Calculated properties

Ge2MgSrZn2(11-20) surface (P-3m1, trigonal), 10.7 Å thick by DFT-PBEsol → surface energy γ 0.76 J/m²
As7Gd2Ni12 (P-6, hexagonal), La on the Gd site (18-fold site), 1 in every 4 substituted by SevenNet-0 (machine-learned potential) → energy of substitution 0.17 eV
Ca2PSb2Sc2(100) surface (I4/mmm, tetragonal), 7.2 Å thick by r2SCAN+SOC → electronic density of states near the Fermi level (within about 0.2 eV) 0.639 states/eV per atom
PdPtSeTe3, neutral missing Se atom in a sheet, 24-atom supercell, referenced to the pure elements by vdW-DF-C09 (remark: doubtful) → E_f 0.88 eV
ordered Hf0.75Zr0.25Ru (Pmmm, orthorhombic), neutral missing Hf atom (site 2 of 2), 32-atom supercell, referenced to the pure elements by DFT-r2SCAN → E_f 4.16 eV
TbCuGe (P63mc) by SevenNet-0 (machine-learned potential) → volume 19.2 A^3/atom
Ag2Pt7(0001) surface (P-31m, trigonal), 20.7 Å thick by r2SCAN+SOC → electronic density of states near the Fermi level (within about 0.2 eV) 1.021 states/eV per atom
AuNb8 (I4/mmm, tetragonal) by PET-MAD-S 1.6 (machine-learned potential) → GH 37.50 GPa, VRH-averaged elastic modulus E 103.3 GPa, C11 196.1 GPa, C12 112.8 GPa, C13 117.5 GPa, C33 182.7 GPa
hexagonal GaInO3 (P63/mmc, hexagonal), Be on the Ga site, 1 in every 6 substituted by DFT-PBEsol → energy of substitution 1.39 eV
ordered Mg0.4Cd0.6S0.8Se0.2 (Imm2, orthorhombic), Te on the S site (site 2 of 4), 1 in every 20 substituted by SevenNet-0 (machine-learned potential) → energy of substitution 0.53 eV
Ba4Br2GeTe (P2/m, monoclinic) by DFT-r2SCAN → ρ_calc 4.571 g/cc, average nearest-neighbor distance 3.346 angstrom, a 8.308 angstrom, b-axis lattice constant 4.920 angstrom, cell length c 8.600 angstrom, β (conventional cell) 110.0 deg
wolframite-type O4ScTa(110) surface, 11.0 Å thick by DFT-r2SCAN → calculated band gap Eg 3.81 eV
HfPt2Cu (I4/mmm), (100) surface, 7.9 Å film by WC (remark: doubtful: it includes the strain energy of another functional's geometry) → surface energy γ 2.48 J/m²
CGe7Si4Sn4 (Pm, monoclinic) by DFT (LDA) → electronic density of states near the Fermi level (within about 0.4 eV) 0.081 states/eV per atom
HInS (P-1, triclinic), Cl on the S site, 1 in every 8 substituted by HSE06+D3(BJ) → calculated largest Eg near the Fermi energy 1.728 eV, calculated E_gap (HOMO-LUMO) 0.000 eV
YHf2N3 (C2/m), C substituting for N (site 1 of 2), 1 in 15 by DFT-PBEsol → electronic density of states near the Fermi level (within about 0.4 eV) 0.225 states/eV per atom
Al2As7In5 (I-4m2, tetragonal) by DFT-r2SCAN → a 4.229 angstrom, cell length c 41.87 angstrom
Ba2CaWO6 (C2/m), (010) surface, 11.8 Å film by WC → calculated band gap Eg 2.75 eV [measured: bulk Ba2CaWO6 (I4/m): band gap 3.6 eV (powder, diffuse reflectance)]
ordered Cs0.5Rb0.5MnBr3 (P-6m2, hexagonal) by rSCAN (remark: not the ground state) → largest on-site spin moment 4.396 μ_B
AgAlZr2 (P4/mmm, tetragonal), neutral interstitial Al, 32-atom supercell, referenced to the pure elements by DFT-HSE06 (remark: doubtful: it includes the strain energy of another functional's geometry) → E_f 1.43 eV
NiSe2, freestanding sheet by DFT-HSE06 → ionization potential 5.12 eV
M'-type GdO4Ta, Ru on the Ta site, 1 in every 4 substituted by DFT-HSE06 (remark: doubtful: it includes the strain energy of another functional's geometry) → energy of substitution 7.92 eV
ordered Mg0.5Zn0.5S(110) surface (Pmn21, orthorhombic), 10.1 Å thick by DFT-HSE06 → ionization potential 6.85 eV
ordered KI0.25Cl0.75 (Pm-3m, cubic) by DFT-r2SCAN → reciprocal of the direction-averaged inverse hole effective mass 1.371 m_0, GH 8.84 GPa, VRH-averaged elastic modulus E 22.43 GPa, ΔH_mix relative to KCl (Fm-3m) and KI (Fm-3m) 48.99 meV per atom, ν_VRH 0.269, polycrystalline longitudinal elastic wave velocity vl 3.490 km s⁻¹
ordered In0.5Al0.5P0.5Sb0.5 (P1, triclinic), neutral missing Sb atom (site 2 of 4), supercell of 32 atoms by EV93 → calculated E_gap (HOMO-LUMO) 0.000 eV
Ta4Nb4AsP7 (Cm), Zr substituting for Ta (site 2 of 4), 1 in 8 by r2SCAN+SOC (remark: doubtful: it includes the strain energy of another functional's geometry) → energy of substitution -0.46 eV
BNU(100) surface (Cmcm, orthorhombic), 3.5 Å thick by DFT-HSE06 → electronic density of states near the Fermi level (within about 0.2 eV) 0.646 states/eV per atom
HgIr3La2 (R-3m, rhombohedral) by DFT-PBEsol → formation energy per atom -0.48 eV atom⁻¹
IrSc5Zn4(110) surface (P4/mmm, tetragonal), 9.3 Å thick by BEEF-vdW → workfunction 3.90 eV
B2Co3Lu (P6/mmm, hexagonal), Y on the Lu site, 1 in every 6 substituted by PET-OMat-S (machine-learned potential) → energy of substitution 0.29 eV
TaSn2S4Se2 (P-3m1), Ga substituting for Sn, 1 in 8 by MS-B86bl (remark: doubtful: it includes the strain energy of another functional's geometry) → energy of substitution 0.26 eV
ordered In0.75Al0.25As0.5Sb0.5(11-20) surface (P3m1, trigonal), 10.9 Å thick by DFT-PBEsol → ionization potential 4.78 eV